When ordered MgCuP0.5As0.5 in P-6m2 is calculated with PET-MAD-S 1.6 (machine-learned potential), the softest optical mode frequency at q = 0 (negative if unstable) is -44.78 cm⁻¹.

We ran LDA on Co5Si3 in Cmmm (fixed Co5Ge3 cell) and found that its theoretical E_g is 0.00 eV.

We ran HSE06 on barium carbonate (BaCO3) in Pmmn and found that its lattice parameter a is 5.284 angstrom, its b lattice parameter is 5.512 angstrom, its unit-cell parameter c is 4.625 angstrom, its mass per unit volume is 4.864 g cm⁻³ and its avg. NN distance r_NN is 1.588 angstrom. Experimentally, BaCO3 (Pnma) has a density of 4.3 g/cm³ (288 K).

When Ga5N2P2As in Imm2 (uniaxially strained by -1% along [010]) is calculated with r2SCAN, the maximum first-shell bond length around phosphorus is 2.313 angstrom and the strain averaged over the two transverse directions is 0.261 %.

We ran r2SCAN on Hf4FeGa in P4/mcc and found that its lattice parameter a is 6.430 angstrom, its unit-cell parameter c is 5.551 angstrom, its mass per unit volume is 12.15 g cm⁻³ and its avg. NN distance r_NN is 2.656 angstrom.

We ran LAK on Ti2Zr2O in P4/mmm (under biaxial strain of +0.8% in the (110) plane) and found that its theoretical E_g is 0.00 eV.

When N2O in Pnma (at 6 GPa) is calculated with r²SCAN+D3(BJ), the mean atomic volume is 11.1 A^3/atom.

When Cd2MgSe2Te in P3m1 is calculated with HSE06, the electron effective mass m* is 0.14 mₑ.

We ran r²SCAN-L on Sc2TaC2 in C2/c (under biaxial strain of -3% in the (001) plane) and found that its mean density of states in a window of roughly ±0.2 eV centred on E_F is 0.349 states/eV per atom.

When La2GeCl2 in R-3m (under biaxial strain of +1.6% in the (0001) plane) is calculated with PET-MAD-S 1.6+D3(BJ) (machine-learned potential), the strain energy is 3.592 meV/atom and the average in-plane stress (tensile positive) is 1.165 GPa.

We ran PBEsol on IrIn2 in Fddd (under biaxial strain of +1.5% in the (001) plane) and found that its mean atomic volume is 20.0 A^3/atom.

We ran MACE-MPA-0 (machine-learned potential) on MgZnO2 in I-42d (+1.5% biaxial strain in the (001) plane) and found that its mean atomic volume is 12.4 A^3/atom.

When ordered PbTe0.2Se0.8 in C2/m (at p = 3 GPa) is calculated with r2SCAN, the lattice parameter a is 14.38 angstrom, the b lattice parameter is 4.342 angstrom, the unit-cell parameter c is 10.63 angstrom, the mass per unit volume is 8.505 g cm⁻³, the avg. NN distance r_NN is 3.037 angstrom and the average distance from the Pb site to its 6 nearest neighbors is 3.070 angstrom.

We ran PBEsol on Zr2AuGa3 in R-3m ((11-20) in-plane biaxial strain of +2.4%, no out-of-plane cell relaxation) and found that its mean density of states in a window of roughly ±0.2 eV centred on E_F is 0.548 states/eV per atom, its strain energy is 18.36 meV/atom and its average in-plane stress (tensile positive) is 6.927 GPa.

We ran r2SCAN on wurtzite BP in P63mc (+4.5% shear strain between [1-100] and [11-20]) and found that its harmonic average of the effective mass of holes over crystal directions is 0.343 mₑ, its strain energy is 13.73 meV/atom and its shearing stress (τ) is 8.395 GPa.

When Sc2OsPd in P4/mmm is calculated with HSE06 (remark: without LO-TO splitting), the top zone-centre optical mode is 344 cm⁻¹.

We ran HSE06 on V5Rh6Ni in Immm and found that its theoretical E_g is 0.00 eV.

We ran r2SCAN on BaPbO2 in P4/mmm and found that its harmonic average of the effective mass of holes over crystal directions is 0.206 mₑ, its arithmetic mean of the Voigt and Reuss shear moduli is 39.73 GPa, its isotropic Young's modulus in the Voigt–Reuss–Hill (VRH) scheme is 103.3 GPa, its stiffness matrix element C11 is 133.0 GPa and its stiffness matrix element C12 is 68.89 GPa.

When gallium nitride (GaN) in Fmm2 is calculated with DD-r²SCANH, the theoretical E_g is 2.37 eV. Measurements on GaN (adamantine) find a band gap of 3.4 eV (300 K).

We ran PBEsol+DMFT on MnCoGe in P63/mmc (uniaxially strained by -2.25% along [11-20]) and found that its theoretical E_g is 0.00 eV.

We ran PET-OMAD-S (machine-learned potential) on BiTeS in C2/m (under biaxial strain of -1% in the (001) plane) and found that its mean atomic volume is 29.2 A^3/atom.

We ran r2SCAN on ordered Hf0.75Zr0.25PdGe in Cm and found that its shortest center-to-vertex distance in the Hf coordination polyhedron is 2.720 angstrom and its maximum first-shell bond length around hafnium is 3.328 angstrom.

When Se3Te2 in Cc is calculated with r²SCAN+D3(BJ), the electron effective mass m* is 0.39 mₑ.

We ran r²SCAN+rVV10 on ordered Ba0.5Sr0.5O in P-3m1 and found that its theoretical lowest direct bandgap is 3.193 eV.

When BaAu2HfSe4 in I222 (on the lattice of BaAg2HfSe4) is calculated with r2SCAN, the theoretical E_g is 0.79 eV.

We ran HSE06 on indium(III) sulfide (In2S3) in R-3c (uniaxially strained by +0.5% along [11-20]) and found that its lattice parameter a is 6.582 angstrom, its unit-cell parameter c is 17.64 angstrom, its mass per unit volume is 4.886 g cm⁻³, its avg. NN distance r_NN is 2.558 angstrom, its shortest center-to-vertex distance in the In coordination polyhedron is 2.557 angstrom and its maximum first-shell bond length around indium is 2.715 angstrom. As measured, unstrained In2S3 (R-3c) has a = 6.561, c = 17.57 Å (diffraction). As measured, unstrained In2S3 (β, I41/amd) has a density of 4.613 g/cm³ (single crystal).

We ran r2SCAN on Ca2LaYAl4Si4 in C2/m and found that its mean density of states in a window of roughly ±0.4 eV centred on E_F is 0.382 states/eV per atom.

We ran optB88-vdW on TaAgCu in P4/nmm and found that its mean atomic volume is 16.1 A^3/atom.

When methane (CH4) in I-43m (at p = 1.5 GPa) is calculated with HSE06+D3, the theoretical lowest direct bandgap is 9.795 eV.

We ran r2SCAN on TaMo3Ni2Co2 in Fmm2 (fixed TaMo3Rh2Co2 cell) and found that its theoretical E_g is 0.00 eV.

When Ti5Cu4Pt in P4/mmm is calculated with r2SCAN, the mean atomic volume is 14.6 A^3/atom.

We ran evGW0@r²SCAN on orthorhombic AgCNS in Pnnm (-2% uniaxial strain along [001]) and found that its theoretical lowest direct bandgap is 4.057 eV.